crystal; symmetry; case; measured; method; remark; result
HfRh2Zn; I4/mmm, #139; at the lattice parameters of TaRh2Zn; -; PBEsol; without LO-TO splitting; highest phonon wavenumber at q = 0 (without LO–TO splitting) 210 cm^-1
MgHgZn2Te4; P3m1; -2% biaxial strain in the (0001) plane; -; HSE06; -; "calculated Eg^dir 1.290 eV; E_strain 6.707 meV atom⁻¹; average in-plane stress (tensile positive) -1.732 GPa"
MoNi; P21/m; -; -; r2SCAN; -; volume per atom 12.9 Å3/atom
montroydite (mercuric oxide); -; (001) in-plane biaxial strain of +2%, no out-of-plane cell relaxation; -; r2SCAN+D3(BJ); without LO-TO splitting; highest phonon wavenumber at q = 0 (without LO–TO splitting) 600 cm^-1
RbAlTe2; I4/mcm, #140; -; -; B3PW91; -; calculated VBM–CBM gap 3.03 eV
HfAuAg; I4mm; -; -; PET-OMat-S (machine-learned potential); -; volume per atom 18.7 Å3/atom
TiSnPtS6; R3; at 2 GPa; -; r2SCAN+D3(BJ); -; calculated VBM–CBM gap 0.54 eV
SrCaAuAl; Amm2, #38; at the lattice parameters of SrCaAuZn; -; HSE06; -; "density of states within about 0.2 eV of the Fermi energy 0.675 states/eV per atom; Fermi-surface average of vF 4.994 10⁵ m/s"
ZrTe; P-6m2; +0.8% biaxial strain in the (10-10) plane; unstrained ZrTe (P-6m2): volume 23.63 Å³/atom (diffraction); PET-OMat-S (machine-learned potential); -; volume per atom 24.5 Å3/atom
SrAgIn2Ge; I4mm, #107; -; -; MS2; -; density of states within about 0.2 eV of the Fermi energy 0.250 states/eV per atom
WMoPd4; P4/mmm, #123; -; -; LDA; doubtful: it includes the strain energy of another functional's geometry; formation enthalpy -0.12 eV/atom
SrAgSCl; P4/nmm, #129; +2.4% uniaxial deformation along [001]; -; r2SCAN+D3(BJ)-ATM; -; "lowest zone-centre optic mode frequency (negative when imaginary) 41.28 cm^-1; average ε∞ 5.072; static refractive index n(0) averaged over directions 2.252"
B19 VPt; Pmma, #51; -0.8% uniaxial deformation along [010]; -; PBEsol; -; lowest zone-centre optic mode frequency (negative when imaginary) 95.63 cm^-1
ZnSnAsSb; R3m, #160; -; -; SevenNet-l3i5 (machine-learned potential); -; bulk modulus B0 46 GPa
β-indium monoselenide; -; -1% uniaxial deformation along [1-100]; InSe (P63/mmc): band gap 1.34 eV (as the energy of the lowest free exciton, at 17 K, by optical absorption, on a single crystal); rVV10; doubtful: the gap is so narrow that the bands may be crossed or inverted; calculated VBM–CBM gap 0.03 eV
V2TaIr; P42/mmc, #131; -; -; HSE06; -; density of states within about 0.2 eV of the Fermi energy 0.384 states/eV per atom